formula; symmetry; method; remark; result; lab value
KAgNi2F6; Pmc21, No. 26; r²SCAN+U; -; "largest atomic magnetic moment 1.73 Bohr magnetons; magnetization 0.00 T; magnetic energy difference ΔE = E_other − EFM (lowest-energy other order) -64 meV per magnetic atom"; -
K4Ag5O10; P2/m, No. 10; r2SCAN; the magnetic order is undecided; "largest atomic magnetic moment 0.10 Bohr magnetons; magnetization 0.04 T; absolute value of the spin polarization at EF 93 %; magnetic energy difference ΔE = E_other − EFM (lowest-energy other order) 3 meV per magnetic atom"; -
CsMn2AsTe; I4mm, No. 107; r²SCAN+rVV10; -; "largest atomic magnetic moment 4.06 Bohr magnetons; magnetization 0.00 T; magnetic energy difference ΔE = E_other − EFM (lowest-energy other order) -364 meV per magnetic atom"; -
ThVO4; I41/amd, No. 141; r2SCAN; -; "largest atomic magnetic moment 0.70 Bohr magnetons; magnetization 0.00 T; magnetic energy difference ΔE = E_other − EFM (lowest-energy other order) -5 meV per magnetic atom"; -
CuCr2O4(SO4)2; P-1, No. 2; r2SCAN; -; "largest atomic magnetic moment 1.97 Bohr magnetons; magnetization 0.05 T; absolute value of the spin polarization at EF 100 %; magnetic energy difference ΔE = E_other − EFM (lowest-energy other order) -37 meV per magnetic atom"; -
V4Ru3Ge; Im-3m; r2SCAN; -; "largest atomic magnetic moment 1.30 Bohr magnetons; magnetization 0.59 T; absolute value of the spin polarization at EF 65 %; magnetic energy difference ΔE = E_other − EFM (lowest-energy other order) 76 meV per magnetic atom"; -
LiNi3Si2O8; C2/m, No. 12; HSE06; -; "largest atomic magnetic moment 1.67 Bohr magnetons; magnetization 0.46 T; magnetic energy difference ΔE = E_other − EFM (lowest-energy other order) 2 meV per magnetic atom"; -
MnB2O4; Pc, No. 7; r²SCAN+U; -; "largest atomic magnetic moment 4.14 Bohr magnetons; magnetization 0.00 T; magnetic energy difference ΔE = E_other − EFM (lowest-energy other order) -15 meV per magnetic atom"; -
URhGa5; P4/mmm, No. 123; r2SCAN; -; "largest atomic magnetic moment 2.21 Bohr magnetons; magnetization 0.00 T; absolute value of the spin polarization at EF 0.0 %; magnetic energy difference ΔE = E_other − EFM (lowest-energy other order) -95 meV per magnetic atom"; -
Ba4CuO5; Cmcm, No. 63; r²SCAN+rVV10; -; "largest atomic magnetic moment 0.47 Bohr magnetons; magnetization 0.00 T; magnetic energy difference ΔE = E_other − EFM (lowest-energy other order) -71 meV per magnetic atom"; -
Ca2Co4GaP3; P4mm; r2SCAN; -; "largest atomic magnetic moment 0.70 Bohr magnetons; magnetization 0.11 T; absolute value of the spin polarization at EF 17 %; magnetic energy difference ΔE = E_other − EFM (lowest-energy other order) 0.7 meV per magnetic atom"; -
LaVO2N; P212121, No. 19; PBEsol; the magnetic order is undecided; "largest atomic magnetic moment 0.29 Bohr magnetons; magnetization 0.00 T; absolute value of the spin polarization at EF 0.0 %; magnetic energy difference ΔE = E_other − EFM (lowest-energy other order) -2 meV per magnetic atom"; -
PtF3; R-3, No. 148; r2SCAN; -; "largest atomic magnetic moment 1.24 Bohr magnetons; magnetization 0.22 T; magnetic energy difference ΔE = E_other − EFM (lowest-energy other order) 6 meV per magnetic atom"; saturation moment per atom = 0.2 μB (LiSbF6 type, 4.2 K, magnetization vs 1/H)
1T-MnS2; P-3m1, No. 164; r2SCAN; the magnetic order is undecided; "largest atomic magnetic moment 3.02 Bohr magnetons; magnetization 0.60 T; magnetic energy difference ΔE = E_other − EFM (lowest-energy other order) -0.1 meV per magnetic atom"; MnS2 (pyrite, Pa-3): ordered moment = 5 μB (for Mn)
Rb2CaTiF6; Fm-3m, No. 225; r2SCAN; -; "largest atomic magnetic moment 1.39 Bohr magnetons; magnetization 0.14 T; magnetic energy difference ΔE = E_other − EFM (lowest-energy other order) 0.0 meV per magnetic atom"; -
ZnMnO2; Cm; r²SCAN+U; -; "largest atomic magnetic moment 4.00 Bohr magnetons; magnetization 0.00 T; magnetic energy difference ΔE = E_other − EFM (lowest-energy other order) -103 meV per magnetic atom"; -
spessartine (Mn3Al2Si3O12); -; r²SCAN+U; -; "largest atomic magnetic moment 4.36 Bohr magnetons; magnetization 0.00 T; magnetic energy difference ΔE = E_other − EFM (lowest-energy other order) -3 meV per magnetic atom"; -
MnRuO3; Pnma; r²SCAN+U; -; "largest atomic magnetic moment 4.08 Bohr magnetons; magnetization 0.67 T; absolute value of the spin polarization at EF 100 %; magnetic energy difference ΔE = E_other − EFM (lowest-energy other order) 37.1 meV per magnetic atom"; -
Sc4IrB2As; I4/mcm; r2SCAN; -; "largest atomic magnetic moment 0.04 Bohr magnetons; magnetization 0.04 T; absolute value of the spin polarization at EF 5 %"; -
Mn2O3; C2/c, No. 15; r²SCAN+U+rVV10; -; "largest atomic magnetic moment 3.34 Bohr magnetons; magnetic energy difference ΔE = E_other − EFM (lowest-energy other order) -31.7 meV per magnetic atom"; Mn2O3 (Pbca): ordered moment = 3.5 μB (for Mn, 2 K, neutron powder diffraction)
Suzuki-type Li6VCl8; -; r2SCAN; -; "largest atomic magnetic moment 2.47 Bohr magnetons; magnetization 0.00 T; magnetic energy difference ΔE = E_other − EFM (lowest-energy other order) -1 meV per magnetic atom"; -
HgCoSe2; I-42d, No. 122; r2SCAN; -; "largest atomic magnetic moment 2.26 Bohr magnetons; magnetization 0.00 T; magnetic energy difference ΔE = E_other − EFM (lowest-energy other order) -133 meV per magnetic atom"; -
Mn3F10; P-1; r²SCAN+U; -; "largest atomic magnetic moment 3.98 Bohr magnetons; magnetization 0.74 T; magnetic energy difference ΔE = E_other − EFM (lowest-energy other order) 4 meV per magnetic atom"; -
GdNi3IrB; Cmm2, No. 35; r2SCAN; -; "largest atomic magnetic moment 7.07 Bohr magnetons; magnetization 1.01 T; absolute value of the spin polarization at EF 30 %; magnetic energy difference ΔE = E_other − EFM (lowest-energy other order) 8 meV per magnetic atom"; -